First-principles data

CdZn3S4 (P3m1, No. 156) was studied in mBJ, where its CBM effective mass equals 0.32 m0. Within GGA-PBEsol, NbTi3O8 (C2/m, No. 12) is found to have a distance from titanium to the closest atom in its first coordination shell of 1.958 Å and a largest Ti–ligand distance in the first coordination shell of 1.996 Å. In experiments on WO3 (phase not stated), the band gap is 2.6 eV (direct). tetragonal WO3 (P4/nmm, No. 129) was studied in LDA, where its computed VBM–CBM gap equals 0.54 eV. Measurements on unstrained Ti5Ge3 (P63/mcm) find a volume of 16.06 Å³/atom (diffraction). Ti5Ge3 (P6_3/mcm, No. 193) (-1.5% uniaxial strain along [0001]) was studied in GGA-PBEsol, where its volume equals 15.5 Å³/atom. Within LDA, Li2TaVN4 (C2/m, No. 12) is found to have a density of 6.798 g/cm³, a nearest-neighbor distance averaged over all atoms of 2.014 Å, a cell length a of 9.950 Å, a cell length b of 2.946 Å, a unit-cell edge length c of 5.097 Å and a β (conventional cell) of 99.37 deg. Within PET-OMAD-S (machine-learned potential), La4InSnSi4 (P4/m, No. 83) (at 6 GPa) is found to have a volume of 22.3 Å³/atom. In experiments on S (Fddd), the highest zone-centre phonon is 477 cm⁻¹ (the highest of the modes with A_g symmetry, below 20 K, by vibrational spectroscopy). Within PBE+D3(BJ), S (P3221) (remark: without LO-TO splitting) is found to have a highest phonon wavenumber at q = 0 (without LO–TO splitting) of 460 cm⁻¹. LaMnCo (Imma) was studied in PET-OMat-S (machine-learned potential), where its Voigt–Reuss–Hill shear modulus equals 20.28 GPa and its VRH-averaged elastic modulus E equals 54.84 GPa. Within r²SCAN, HfZr3N4 (Cmmm, No. 65) (+1.12% shear strain between [100] and [001]) is found to have a nearest-neighbor distance averaged over all atoms of 2.255 Å, a distance from zirconium to the closest atom in its first coordination shell of 2.272 Å and a largest Zr–ligand distance in the first coordination shell of 2.341 Å. Within PET-MAD-S 1.6 (machine-learned potential), Hg5S4Te (I-4m2, No. 119) is found to have a ΔHf of -0.21 eV/atom. Hf3ZrO8 (Amm2, No. 38) was studied in GGA-PBE, where its ΔHf equals -3.49 eV/atom. Within PET-MAD-S 1.6 (machine-learned potential), Cs2AuAsCl6 (P4/mmm) is found to have a volume of 29.0 Å³/atom. Within GGA-PBE, CdZnGe2O4 (Cm, No. 8) (remark: doubtful: it includes the strain energy of another functional's geometry) is found to have a ΔHf of -1.07 eV/atom. Within PET-OMAD-S (machine-learned potential), GaAlNP (R3m, No. 160) is found to have a Voigt–Reuss–Hill shear modulus of 52.49 GPa, a VRH-averaged elastic modulus E of 135.5 GPa, an elastic stiffness constant C11 of 167.0 GPa, an elastic stiffness constant C12 of 66.93 GPa, an elastic stiffness constant C13 of 66.71 GPa and an elastic stiffness constant C33 of 249.9 GPa. InAl2 (I4/mmm, No. 139) (at 8 GPa) was studied in GGA-PBEsol (remark: doubtful), where its mean carrier speed at the Fermi energy equals 11.75 10⁵ m/s. CdMgSn2O6 (R3, No. 146) (+1.2% biaxial strain in the (11-20) plane) was studied in r²SCAN+D3(BJ) (remark: doubtful: it includes the strain energy of another functional's geometry), where its E_strain equals 9.778 meV per atom.